1. FrCsAu6Se4 (C2/m), (010)-plane biaxial strain: +1.6%: HSE06 hybrid DFT a-axis lattice constant 16.42 Å, unit-cell edge length b 6.334 Å, c 11.73 Å, crystallographic density D_x 7.244 g/cc, avg. NN distance r_NN 2.690 Å, shortest Se nearest-neighbour distance 2.439 Å
2. Y4Ag2InGa (R-3m): r2SCAN meta-GGA a-axis lattice constant 5.171 Å, c 25.28 Å, crystallographic density D_x 6.435 g/cc, avg. NN distance r_NN 3.106 Å
3. Si4Ge3Sn (Amm2), 2 GPa: HSE06 hybrid DFT a-axis lattice constant 3.966 Å, unit-cell edge length b 7.960 Å, c 11.25 Å, crystallographic density D_x 4.199 g/cc, avg. NN distance r_NN 2.407 Å, shortest Sn nearest-neighbour distance 2.517 Å
4. Mg3Pb4S3Se4 (R3m): r2SCAN meta-GGA a-axis lattice constant 4.050 Å, c 71.68 Å, crystallographic density D_x 6.428 g/cc, avg. NN distance r_NN 2.843 Å, shortest S nearest-neighbour distance 2.675 Å, longest S bond length in the first coordination shell 3.014 Å
5. Ba4PbSeI2 (P2/m), (001)-plane biaxial strain: -3%: r2SCAN meta-GGA a-axis lattice constant 8.265 Å, unit-cell edge length b 4.855 Å, c 9.038 Å, crystallographic density D_x 5.258 g/cc, avg. NN distance r_NN 3.407 Å, shortest Pb nearest-neighbour distance 3.326 Å
6. Fe7Ni (Cmmm): DFT (PBEsol) a-axis lattice constant 2.806 Å, unit-cell edge length b 3.929 Å, c 15.73 Å, crystallographic density D_x 8.612 g/cc, avg. NN distance r_NN 2.411 Å
7. Sc4PtNi2Al (R-3m), (0001)-plane biaxial strain: -0.5%: r2SCAN meta-GGA a-axis lattice constant 4.549 Å, c 22.92 Å, crystallographic density D_x 6.297 g/cc, avg. NN distance r_NN 2.739 Å, shortest Sc nearest-neighbour distance 2.687 Å, longest Sc bond length in the first coordination shell 3.212 Å
8. TaSnS3Se (Pm): r2SCAN+rVV10 a-axis lattice constant 5.907 Å, unit-cell edge length b 3.582 Å, c 6.540 Å, crystallographic density D_x 5.698 g/cc, avg. NN distance r_NN 2.492 Å, β (conventional cell) 90.38 °
9. Ti3Ru2Fe (P4/mmm), 3 GPa: r2SCAN meta-GGA a-axis lattice constant 3.020 Å, c 9.040 Å, crystallographic density D_x 8.089 g/cc, avg. NN distance r_NN 2.605 Å, shortest Ru nearest-neighbour distance 2.628 Å, longest Ru bond length in the first coordination shell 2.633 Å
10. ZrV2N (P4/nmm): r2SCAN meta-GGA a-axis lattice constant 3.205 Å, c 10.14 Å, crystallographic density D_x 6.603 g/cc, avg. NN distance r_NN 2.210 Å
11. Mo6SnPb (Pm-3): r2SCAN meta-GGA a-axis lattice constant 5.129 Å, crystallographic density D_x 11.10 g/cc, avg. NN distance r_NN 2.609 Å
12. Ni2In-type strontium difluoride, 6 GPa: HSE06 hybrid DFT a-axis lattice constant 4.084 Å, c 5.502 Å, crystallographic density D_x 5.250 g/cc, avg. NN distance r_NN 2.482 Å, shortest Sr nearest-neighbour distance 2.358 Å, longest Sr bond length in the first coordination shell 2.358 Å [experimental value: SrF2 (Fm-3m) at ambient pressure: density 4.24 g/cm³ (theoretical full density)]
13. Mg4Zn4S7Se (P3m1): HSE06 hybrid DFT a-axis lattice constant 3.941 Å, c 25.83 Å, crystallographic density D_x 3.165 g/cc, avg. NN distance r_NN 2.388 Å
14. stannite-type CuMn2InSe4 (I-42m), uniaxial strain ∥ [110]: +0.5%: HSE06 hybrid DFT a-axis lattice constant 5.881 Å, c 11.74 Å, crystallographic density D_x 4.943 g/cc, avg. NN distance r_NN 2.506 Å, shortest In nearest-neighbour distance 2.603 Å, longest In bond length in the first coordination shell 2.604 Å [experimental value: unstrained CuMn2InSe4 (I-42m): a = 5.811, c = 11.574 Å (powder X-ray diffraction)]
15. CoPt2Pd2 (I4/mmm), 5 GPa: DFT (PBEsol) a-axis lattice constant 2.688 Å, c 18.97 Å, crystallographic density D_x 16.04 g/cc, avg. NN distance r_NN 2.623 Å, shortest Co nearest-neighbour distance 2.580 Å, longest Co bond length in the first coordination shell 2.688 Å
16. LaYCu4Si4 (Cmmm): r2SCAN meta-GGA a-axis lattice constant 5.751 Å, unit-cell edge length b 9.890 Å, c 5.738 Å, crystallographic density D_x 6.048 g/cc, avg. NN distance r_NN 2.535 Å
17. Cs2NaFeClF5 (I4mm): HSE06 hybrid DFT a-axis lattice constant 6.483 Å, c 9.304 Å, crystallographic density D_x 4.035 g/cc, avg. NN distance r_NN 2.283 Å
18. rock-salt HfN (Fm-3m), +2.4% uniaxial strain along [111]: r2SCAN meta-GGA a-axis lattice constant 4.541 Å, crystallographic density D_x 13.67 g/cc, avg. NN distance r_NN 2.270 Å, shortest Hf nearest-neighbour distance 2.270 Å, longest Hf bond length in the first coordination shell 2.270 Å, strain averaged over the two transverse directions -0.706 % [experimental value: unstrained HfN (Fm-3m): a = 4.52 Å (experimental value quoted from Structure Reports), density 13.7 g/cm³]
19. epsilon-tellurium(IV) iodide, (001)-plane biaxial strain: -1.2%: HSE06+D3 a-axis lattice constant 17.14 Å, c 12.00 Å, crystallographic density D_x 4.785 g/cc, avg. NN distance r_NN 2.846 Å, shortest Te nearest-neighbour distance 2.750 Å, longest Te bond length in the first coordination shell 2.755 Å [experimental value: unstrained TeI4 (phase not stated): density 5.05 g/cm³ (288 K)]
20. MnAu6Ag2 (C2/m): r2SCAN meta-GGA a-axis lattice constant 9.204 Å, unit-cell edge length b 4.051 Å, c 8.755 Å, crystallographic density D_x 15.56 g/cc, avg. NN distance r_NN 2.865 Å, β (conventional cell) 108.3 °
21. TaNb2MoS8 (Pmm2), +0.5% uniaxial strain along [100]: r2SCAN+D3(BJ) a-axis lattice constant 3.309 Å, unit-cell edge length b 12.19 Å, c 5.701 Å, crystallographic density D_x 5.193 g/cc, avg. NN distance r_NN 2.444 Å, shortest S nearest-neighbour distance 2.424 Å
22. In2AlSe4 (I-4), (001)-plane biaxial strain: -1.5%: r2SCAN meta-GGA a-axis lattice constant 6.044 Å, c 11.16 Å, crystallographic density D_x 4.662 g/cc, avg. NN distance r_NN 2.486 Å, shortest In nearest-neighbour distance 2.610 Å, longest In bond length in the first coordination shell 2.812 Å
23. Pt3SSe5 (P31m), +1.5% uniaxial strain along [11-20]: r2SCAN+D3(BJ) a-axis lattice constant 6.412 Å, c 5.160 Å, crystallographic density D_x 9.066 g/cc, avg. NN distance r_NN 2.468 Å, shortest S nearest-neighbour distance 2.414 Å, longest S bond length in the first coordination shell 2.427 Å
24. Co2PtNiN (P4/mmm), 10 GPa: r2SCAN meta-GGA a-axis lattice constant 3.709 Å, c 3.793 Å, crystallographic density D_x 12.27 g/cc, avg. NN distance r_NN 2.017 Å, average of the 2 shortest interatomic distances from the Co site 1.855 Å
25. Sn2VSe4Te2 (P3m1): r2SCAN+rVV10 a-axis lattice constant 3.740 Å, c 19.22 Å, crystallographic density D_x 6.130 g/cc, avg. NN distance r_NN 2.747 Å
26. CdI2-type titanium(IV) telluride, uniaxial strain ∥ [11-20]: -1%: r2SCAN+D3(BJ) a-axis lattice constant 3.773 Å, c 6.579 Å, crystallographic density D_x 6.242 g/cc, avg. NN distance r_NN 2.756 Å, shortest Te nearest-neighbour distance 2.756 Å, longest Te bond length in the first coordination shell 2.763 Å [experimental value: unstrained TiTe2 (CdI2 type, P-3m1): a = 3.757 Å; unstrained TiTe2 (P-3m1): density 6.28 g/cm³]
27. Ca3In2O6 (I4/mmm): r2SCAN meta-GGA a-axis lattice constant 4.064 Å, c 19.42 Å, crystallographic density D_x 4.618 g/cc, avg. NN distance r_NN 2.125 Å, shortest O nearest-neighbour distance 2.058 Å, longest O bond length in the first coordination shell 2.157 Å
28. GaSiGe2C3N (Pm): HSE06 hybrid DFT a-axis lattice constant 5.205 Å, unit-cell edge length b 3.173 Å, c 5.488 Å, crystallographic density D_x 5.369 g/cc, avg. NN distance r_NN 1.910 Å, β (conventional cell) 90.18 °
29. beta′-TaRu: r2SCAN meta-GGA a-axis lattice constant 3.053 Å, c 3.385 Å, crystallographic density D_x 14.84 g/cc, avg. NN distance r_NN 2.743 Å [experimental value: a = 3.053, c = 3.389 Å (diffraction), density 14.83 g/cm³ (L1_0)]
30. PtPd2Al (Fmmm), uniaxial strain ∥ [100]: -1%: r2SCAN meta-GGA a-axis lattice constant 7.488 Å, unit-cell edge length b 7.759 Å, c 8.069 Å, crystallographic density D_x 12.32 g/cc, avg. NN distance r_NN 2.560 Å, shortest Pd nearest-neighbour distance 2.513 Å
31. niobium disulphide (NbS2) (R-3m), (0001)-plane biaxial strain: -1.2%: r2SCAN+D3(BJ) a-axis lattice constant 3.330 Å, c 18.22 Å, crystallographic density D_x 4.472 g/cc, avg. NN distance r_NN 2.466 Å, shortest S nearest-neighbour distance 2.466 Å, longest S bond length in the first coordination shell 2.466 Å [experimental value: unstrained NbS2 (rhombohedral, R3m): density 4.4 g/cm³ (298 K)]
32. CaSb2RuO6 (R3): DFT (PBEsol) a-axis lattice constant 5.767 Å, c 14.58 Å, crystallographic density D_x 5.704 g/cc, avg. NN distance r_NN 2.044 Å, shortest Ca nearest-neighbour distance 2.191 Å, longest Ca bond length in the first coordination shell 2.399 Å